DFT results

Q: What does LDA give for AlIn₂ScO₆ (P-6m2, no. 187)?
A: The shear modulus (Hill average) is 75.71 GPa, the Young's modulus (Hill average) is 200.6 GPa, the elastic constant C11 is 291.8 GPa, the elastic constant C12 is 170.4 GPa and the elastic constant C13 is 124.9 GPa.

Task: estimate the PBE result for Sn₂Mo (P6₂22, no. 180).
Answer: volume 20.4 Å³/atom

Task: estimate the SevenNet-l3i5 (machine-learned potential) result for CuMgF₄ (Cmmm, no. 65) (remark: without LO-TO splitting).
Answer: highest zone-center phonon frequency 475 cm-1

Q: What does PBE give for NbTa₅C₆ (P-3m1, no. 164)?
A: The lattice constant a is 3.164 Å, the lattice constant c is 15.53 Å, the density is 13.19 g/cm³ and the mean distance to the nearest neighbour is 2.235 Å.

Q: What does LDA (VWN) give for a sheet of MoSTe (-1% uniaxial strain along a shortest lattice vector)?
A: The hole mass (harmonic mean over directions) is 8.492 m_e.

Task: estimate the optB88-vdW result for W₄S₇Se (P3m1, no. 156) ([11-20] axis strained uniaxially by -2%) (remark: doubtful).
Answer: mean electron effective mass 0.59 m_e

Task: estimate the PBEsol result for Ga₂AsP (Cm, no. 8).
Answer: hole mass (harmonic mean over directions) 0.178 m_e

Task: estimate the BLYP result for Cd₂SSe (Pmc2₁, no. 26) (Pmc21-ordered, unlike-pair fraction 67%).
Answer: volume 29.6 Å³/atom

Task: estimate the mBJ result for GaAl6BAs8 (P-42m).
Answer: mean electron effective mass 0.21 m_e

Q: What does PBE give for MnP-type FeAs ([001]–[100] shear strain: +2.4%) (remark: doubtful)?
A: The density of states within about 0.2 eV of the Fermi level is 0.290 states/eV per atom.

Task: estimate the MACE-MPA-0 (machine-learned potential) result for an ultrathin sheet of TaTeSe.
Answer: lowest optical phonon at the zone centre (negative if imaginary) 108.2 cm⁻¹

Task: estimate the PBE result for B27 FeB (under biaxial strain of +1.2% in the (001) plane) (remark: doubtful).
Answer: energy relative to the unstrained cell 3.396 meV/atom

Q: What does r2SCAN give for Ga₅BAs₆ (P3m1, no. 156)?
A: The computed band gap is 0.19 eV.

Task: estimate the PBE result for LiScSTe (Pmm2) (-1% biaxial strain in the (001) plane).
Answer: volume 22.4 Å³/atom

Q: What does PET-OMat-S (machine-learned potential) give for NiCo₂Fe (P-6m2, no. 187)?
A: The bulk modulus is 150 GPa.

Task: estimate the r2SCAN result for half-Heusler SnPtTi (under biaxial strain of +3% in the (001) plane).
Answer: volume 20.3 Å³/atom
Experimentally, unstrained SnPtTi (F-43m) has a volume of 19.48 Å³/atom (diffraction).

Task: estimate the PBEsol result for CsCl-type MnNi.
Answer: net magnetic moment 2.14 μB/atom

Q: What does PBE give for ZnCd₂S₂Se (Imm2, no. 44) (under biaxial strain of -1.6% in the (010) plane) (remark: doubtful)?
A: The static dielectric constant is 10.5.

Q: What does LDA give for WRuN2 (Pmm2)?
A: The computed band gap is 0.00 eV.

Q: What does PBEsol give for Zr6NbN7 (R-3m)?
A: The computed band gap is 0.00 eV.

Task: estimate the PBEsol result for CaCu5-type Cu₅Sr (under biaxial strain of -2% in the (0001) plane).
Answer: lattice constant a 5.078 Å, lattice constant c 4.032 Å, density 7.475 g/cm³, mean distance to the nearest neighbour 2.566 Å, shortest distance from Sr to its first shell of neighbours 2.932 Å and longest distance from Sr to its first shell of neighbours 3.242 Å
Experiment gives unstrained Cu5Sr (P6/mmm) a = 5.261, c = 4.058 Å (diffraction).

Q: What does LDA give for Hf₂In₂O₇ (C2/m, no. 12) (fixed In₂Ge₂O₇ cell)?
A: The computed smallest direct gap is 2.181 eV.

Q: What does r2SCAN give for ZrLa₄Si₂O₁₂ (R-3, no. 148) (under biaxial strain of -2.4% in the (0001) plane)?
A: The energy relative to the unstrained cell is 16.45 meV/atom and the mean in-plane stress, positive in tension is -9.263 GPa.

Q: What does PBEsol give for AlNb₄ZrN₆ (P3m1, no. 156)?
A: The formation energy is -1.32 eV/atom.

Q: What does LDA give for PtAs₂ (Pa-3, no. 205)?
A: The volume is 17.5 Å³/atom.
When it is measured, the volume is 17.70 Å³/atom (diffraction).

Task: estimate the PBE0@PBE result for a sheet of WTe2.
Answer: ionization energy 5.17 eV

Q: What does PBE give for MgCdCo4O8 (F-43m)?
A: The volume is 10.3 Å³/atom.

Q: What does PBE give for RuNiAl2 (P4/mmm) (+0.8% uniaxial strain along [001])?
A: The density of states within about 0.2 eV of the Fermi level is 0.359 states/eV per atom, the mean Fermi velocity is 5.233 10⁵ m/s, the energy relative to the unstrained cell is 0.628 meV/atom and the uniaxial stress, positive in tension is 1.958 GPa.

Task: estimate the PBE0@PBE result for InAl3O6 (R3).
Answer: computed band gap 6.21 eV

Task: estimate the PBE result for CaFeCoSb2 (I-4m2) (remark: not the ground state).
Answer: computed band gap 0.00 eV

Q: What does r²SCAN+D3(BJ) give for an ultrathin sheet of Ga₅InTe₆?
A: The ionization energy is 5.28 eV.

Task: estimate the PBE result for an ultrathin sheet of VAsBr.
Answer: density of states within about 0.2 eV of the Fermi level 0.898 states/eV per atom, spin polarisation near the Fermi level -25.38 % and largest spin moment on one atom 0.377 μB